Simulation summary

DFT-r2SCAN gives the neutral O vacancy (V<sub>O</sub>) in Mn<sub>2</sub>GaO<sub>6</sub> [Pnnm, no. 58] (O-rich) a defect formation energy of 0.3 eV. DFT-r2SCAN predicts that CsHf<sub>12</sub>B<sub>27</sub> [P6/mmm, no. 191] has a volume of 11 Å³ per atom. DFT-r2SCAN gives Ni<sub>2</sub>PtAl<sub>2</sub>Ge [P4/mmm, no. 123] a bulk modulus of 177 GPa. r²SCAN+rVV10 predicts that Cs<sub>2</sub>GeSb<sub>2</sub> [C2/c, no. 15] has a volume of 42 Å³ per atom. r²SCAN+U predicts that NdCuO<sub>3</sub> [R-3c, no. 167] has a density of 7.58 g/cm³ and an energy above competing phases of 38 meV/atom. r²SCAN+rVV10 predicts that LiCr4Rh(CO)20(C2HNF2)3(CN)F2 [P1] has an energy of formation of -0.7 eV per atom. r²SCAN+U predicts that 2H-YCuO2 [P63/mmc] has a theoretical least direct gap of 3.53 eV. DFT-HSE06 predicts that NdAc<sub>3</sub>Fe<sub>2</sub>Ga<sub>2</sub>O<sub>12</sub> [R32, no. 155] (remark: 4f levels left out) has a theoretical least direct gap of 3.95 eV. r²SCAN+rVV10 gives a (301)-oriented Cs<sub>2</sub>AuH<sub>2</sub> surface [I4/mmm, no. 139] a surface energy of 0.2 J/m². r²SCAN+rVV10 predicts that a (10-13)-oriented Tl<sub>2</sub>Te surface [P-3m1, no. 164] has a surface energy of 0.3 J/m². r²SCAN+rVV10 predicts that Zn<sub>2</sub>As<sub>2</sub>O<sub>7</sub> [P-3, no. 147] has a shear modulus of 50 GPa and a Young's modulus of 131 GPa. DFT-r2SCAN gives a (11-22)-oriented YHf<sub>2</sub> surface [P6/mmm, no. 191] a work function of 3.5 eV. DFT-r2SCAN gives a (010)-oriented beta′-YMg<sub>7</sub> surface a work function of 3.4 eV. DFT-r2SCAN gives a (001)-oriented Ca<sub>3</sub>Al<sub>2</sub>Hf<sub>2</sub>SiO<sub>12</sub> surface [I4<sub>1</sub>/acd, no. 142] (remark: may be polar) a surface energy of 1.9 J/m². As measured, SiSe2 (Ibam) has a density of 3.65 g/cm³. As measured, SiSe2 (phase not stated) has a cohesive energy of 3.61 eV per atom (heats of formation). DFT-r2SCAN predicts that SiSe2 [Ibam] has a density of 3.37 g/cm³, an energy above competing phases of 9 meV/atom and a cohesive energy of 3.76 eV/atom. r²SCAN+rVV10 predicts that BaAc<sub>2</sub>S<sub>4</sub> [I-42d, no. 122] has a density of 6.30 g/cm³, an energy above competing phases of -25 meV/atom and a cohesive energy of 5.74 eV/atom. DFT (LDA) gives a (041)-oriented YGe<sub>3</sub> surface [Cmcm, no. 63] a work function of 4.5 eV. DFT-r2SCAN predicts that Ni2PtGa [P4/mmm] has a largest atomic moment of 0.51 μB, a magnetisation of 0.22 T, a size of the spin polarisation at Fermi level of 55 % and a lead of parallel spins over the best other order of 37 meV per magnetic atom. r²SCAN+rVV10 gives Bi<sub>12</sub>TaO<sub>20</sub> [I23, no. 197] a mean surface energy of the equilibrium shape of 0.61 J/m², a flatness of the equilibrium shape of 1, an elongation of the equilibrium shape of 1, a sphericity of the equilibrium shape of 0.96 and a formation energy of a 5 nm particle of -1.420 eV per atom. DFT-HSE06 gives Li<sub>2</sub>TiGeO<sub>5</sub> [P4/nmm, no. 129] a theoretical least direct gap of 5.85 eV. When Ge3N4 (Fd-3m) is measured, the bulk modulus is 295 GPa (powder, high-pressure equation of state). DFT-r2SCAN gives Ge<sub>3</sub>N<sub>4</sub> [I-43d, no. 220] a bulk modulus of 206 GPa. r²SCAN+rVV10 gives Mg<sub>5</sub>Bi<sub>2</sub>Se<sub>2</sub> [I-42d, no. 122] a density of 4.54 g/cm³, an energy above competing phases of 42 meV/atom and a cohesive energy of 2.96 eV/atom. DFT-r2SCAN gives Hf12AgC8S8 [R-3m] a volume of 16 Å³ per atom. DFT-r2SCAN predicts that Cd<sub>3</sub>BeS<sub>8</sub> [R3, no. 146] has a shear modulus of 23 GPa and a Young's modulus of 58 GPa.